Calculated properties

Task: estimate the DFT-r2SCAN result for CsH4F5 (I-4, #82).
Answer: formation energy -1.99 eV/atom

Task: estimate the DFT-r2SCAN result for Co12Lu2P7 (P-6, #174).
Answer: formation energy -0.73 eV/atom

Q: What does DFT-PBE give for IrNbSi (F-43m, #216)?
A: The formation energy is -0.73 eV/atom.

Task: estimate the DFT-r2SCAN result for IrFe3 (Pm-3m, #221).
Answer: formation energy -0.01 eV/atom

Q: What does DFT-r2SCAN give for TiPdTeO6 (P312, #149)?
A: The formation energy is -1.59 eV/atom.

Q: What does DFT-r2SCAN give for VMnF6 (R-3, #148)?
A: The formation energy is -3.08 eV/atom.

Task: estimate the DFT-r2SCAN result for Ca5Sb (P63/mmc, #194).
Answer: formation energy -0.30 eV/atom

Task: estimate the DFT-HSE06 result for YNaO2 (C2/c, #15).
Answer: formation energy -2.89 eV/atom

Task: estimate the DFT-r2SCAN result for Ga3Li8 (R-3m, #166).
Answer: formation energy -0.25 eV/atom

Task: estimate the PBE+U result for Fe2Pb2O5 (I-4m2, #119).
Answer: formation energy -1.50 eV/atom

Task: estimate the DFT-PBE result for AlMgB4 (P6/mmm, #191).
Answer: formation energy -0.15 eV/atom

Q: What does DFT-HSE06 give for Li2S (P4/nmm, #129)?
A: The formation energy is -1.37 eV/atom.
Experiment gives Li2S (Fm-3m) a formation enthalpy of -441.4 kJ/mol (298 K).